Sc3TiO6 (P21/m) by r2SCAN meta-GGA => enthalpy of formation -3.57 eV atom⁻¹
hexagonal Ti6BeTe2 (P-62m, hexagonal) by r2SCAN meta-GGA => enthalpy of formation -0.46 eV atom⁻¹
AgZn2Al (R-3m) by r2SCAN meta-GGA => enthalpy of formation 0.00 eV atom⁻¹
tetragonal NiCu2Zn (P4/mmm, tetragonal) by r2SCAN meta-GGA => enthalpy of formation -0.12 eV atom⁻¹
rhombohedral Pt11HfS24 (R-3, rhombohedral) by rev-vdW-DF2 => enthalpy of formation -0.49 eV atom⁻¹
LaCu11Al (C2/m) by r2SCAN meta-GGA => enthalpy of formation -0.11 eV atom⁻¹
orthorhombic Co2NiSi2 (Pmma, orthorhombic) by r2SCAN meta-GGA => enthalpy of formation -0.35 eV atom⁻¹
orthorhombic Ba2NiSn6 (Amm2, orthorhombic) by r2SCAN meta-GGA => enthalpy of formation -0.41 eV atom⁻¹
SrThP2 (P63/mmc) by r2SCAN meta-GGA => enthalpy of formation -1.61 eV atom⁻¹
hexagonal PrCd3P3 (P63/mmc, hexagonal) by r2SCAN meta-GGA => enthalpy of formation -0.63 eV atom⁻¹
monoclinic Li2Cu4S3 (C2/m, monoclinic) by r2SCAN meta-GGA => enthalpy of formation -0.63 eV atom⁻¹
double perovskite Ca2NiWO6 by r2SCAN meta-GGA => enthalpy of formation -2.63 eV atom⁻¹
α-quartz-type BAsO4 by r2SCAN meta-GGA => enthalpy of formation -1.79 eV atom⁻¹
M'-YTaO4 (P2/c, monoclinic) by HSE06 hybrid DFT => enthalpy of formation -3.40 eV atom⁻¹; vs lab value: formation enthalpy = -2067 kJ/mol (M' monoclinic, powder, 298 K, oxide melt solution calorimetry with literature oxide enthalpies)
orthorhombic V2O5 (Pnma, orthorhombic) by r²SCAN+D4 => enthalpy of formation -2.49 eV atom⁻¹; vs lab value: V2O5 (Pmmn): formation enthalpy = -373 kcal/mol, or -2.31 eV/atom (298 K)
tetragonal ScAsSe (P4/nmm, tetragonal) by r2SCAN meta-GGA => enthalpy of formation -1.39 eV atom⁻¹
monoclinic Rb5GdMo4O16 (P2/m, monoclinic) by r²SCAN+U => enthalpy of formation -2.34 eV atom⁻¹
rhombohedral Ca2Ge3O8 (R-3m, rhombohedral) by HSE06 hybrid DFT => enthalpy of formation -2.18 eV atom⁻¹
rhombohedral MgGeTeO6 (R3, rhombohedral) by HSE06 hybrid DFT => enthalpy of formation -1.62 eV atom⁻¹
orthorhombic CdVO3 (Pnma, orthorhombic) by r2SCAN meta-GGA => enthalpy of formation -2.13 eV atom⁻¹
hexagonal Nb5N6 (P63/mcm, hexagonal) by revTPSS => enthalpy of formation -1.17 eV atom⁻¹
orthorhombic NaMnAsO4 (Pnma, orthorhombic) by r²SCAN+rVV10 => enthalpy of formation -1.85 eV atom⁻¹
Ti24Al8C16O (P-6m2), no spin by r2SCAN meta-GGA => enthalpy of formation -0.94 eV atom⁻¹
orthorhombic Nb4GaB (Cmcm, orthorhombic) by r2SCAN meta-GGA => enthalpy of formation -0.37 eV atom⁻¹
eta-Ti4Zn2N by r2SCAN meta-GGA => enthalpy of formation -0.71 eV atom⁻¹
cubic Ta4Ni2C (Fd-3m, cubic) by r2SCAN meta-GGA => enthalpy of formation -0.47 eV atom⁻¹
tetragonal Fe3Pd2 (I4/mmm, tetragonal) by r2SCAN meta-GGA => enthalpy of formation -0.08 eV atom⁻¹
triclinic CuZr7O16 (P1, triclinic) by PBE0 => enthalpy of formation -3.08 eV atom⁻¹
monoclinic Sr2Ga (C2/m, monoclinic) by r²SCAN+rVV10 => enthalpy of formation -0.34 eV atom⁻¹
cubic DyCu4Ag (F-43m, cubic) by r2SCAN meta-GGA => enthalpy of formation -0.25 eV atom⁻¹
orthorhombic Cs2ZrAs2 (Ibam, orthorhombic) by r2SCAN meta-GGA => enthalpy of formation -0.90 eV atom⁻¹
orthorhombic Ca3YTe4 (Cmmm, orthorhombic) by r²SCAN+rVV10 => enthalpy of formation -1.82 eV atom⁻¹